Simulation summary

Pb3HfSn2O9 (space group Cmmm) by SevenNet-0 (machine-learned potential) => lowest optical phonon at the zone centre (negative if imaginary) -133.2 cm⁻¹
Bi2As2SeTe2S3, sheet, cell parameters taken from Bi2Sb2SeTe2S3 by r²SCAN+rVV10 (remark: doubtful) => electron affinity 5.16 eV
zirconium oxide ZrO2 (space group Pbcn) by DFT-PBEsol => static dielectric constant 30.2 [measured: ZrO2 (phase not stated): static permittivity = 25]
Li2Sn2O5 (space group Ccc2) by rigid-ion Morse (force field) => volume 15.7 Å³ per atom
calcium aluminum sulfide CaAl2S4 (space group Fd-3m) by PET-OMat-S (machine-learned potential) => lowest optical phonon at the zone centre (negative if imaginary) 122.0 cm⁻¹
elpasolite Cs2NaInCl6, -1.6% equibiaxial strain in (001) by optB88-vdW => mean electron effective mass 0.44 electron masses
cobalt tungsten phosphide CoWP (space group Pnma), [010] axis strained uniaxially by +1% by PW91 => volume 12.4 Å³ per atom
PdNi2 intermetallic (space group P-3m1) by DFT-PBEsol => elastic constant C12 155.6 GPa, elastic constant C13 134.3 GPa, elastic constant C33 368.0 GPa, elastic constant C44 82.05 GPa, largest spin moment on one atom 0.736 μB
gold silver bromide AuAg2Br3 (space group Cmcm) by SevenNet-0 (machine-learned potential) (remark: doubtful: it relaxed to a cell whose proportions differ from the given one's by over 8%; without LO-TO splitting) => highest zone-center phonon frequency 152 cm⁻¹
ordered W0.5Mo0.5O3 (space group Pmm2), +0.5% equibiaxial strain in (010) by DFT-PBE => volume 14.5 Å³ per atom
Ag3PO3 (space group R3c) by HSE06@PBE => calculated band gap 2.28 eV
rubidium molybdenum nickel oxide RbMo2NiO7 (space group P2/c) by DFT-r2SCAN => calculated gap between filled and empty bands at the mesh's k-points, which can be wider than the band gap (0 if under 0.1 eV) 0.00 eV
aluminum nitride AlN, [11-20] axis strained uniaxially by -0.8% by DFT-PBEsol => static dielectric constant 8.6 [measured: unstrained AlN (P63mc): static permittivity = 8.9]
Ag by DFT-PBE => density 10.04 g/cm³, lattice constant a 4.147 Å, mean distance from the Ag site to its 12 nearest neighbours 2.933 Å [measured: density = 10.5 g/cm³ (cubic close-packed), a = 4.08 Å (photographic X-ray diffraction)]
potassium cobalt oxide K4Co3O5 (space group P-1) by PBE+U => formation energy -1.38 eV per atom
L12 PdPt3 by DFT-PBE (remark: without LO-TO splitting) => highest zone-center phonon frequency 197 cm⁻¹
rhodium oxide Rh2O3 (space group R-3c), +1% equibiaxial strain in (0001) by PET-OMat-S (machine-learned potential) => volume 10.9 Å³ per atom
TaMoC2 (space group P-3m1) by revTPSS => calculated band gap 0.00 eV
Ta3VS10 (space group Pmm2), at 3 GPa by optB88-vdW => calculated band gap 0.00 eV
manganese telluride MnTe2 (space group Pa-3) by PET-OMat-S (machine-learned potential) (remark: doubtful: it includes the strain energy of another functional's geometry) => formation energy -0.15 eV per atom [measured: formation enthalpy = -125.6 kJ/mol]
titanium carbide Ti8C5 (space group R-3m), [0001] axis strained uniaxially by -1.5% by DFT-PBE => volume 12.3 Å³ per atom
ilmenite-type ZnSnO3, (0001)-plane biaxial strain: +3%, cell clamped out of plane by DFT (LDA) => calculated band gap 0.93 eV [measured: unstrained ZnSnO3 (R-3): optical gap = 3.7 eV (at an unstated temperature, by optical absorption)]
cobalt iodide CoI2 (space group P-3m1), at 1 GPa by rev-vdW-DF2 => change in volume -3.510 %
PtNi5 intermetallic (space group P2/m), [010] axis strained uniaxially by +2.25% by DFT-PBE => longest distance from Ni to its first shell of neighbours 2.664 Å, mean transverse strain -0.743 %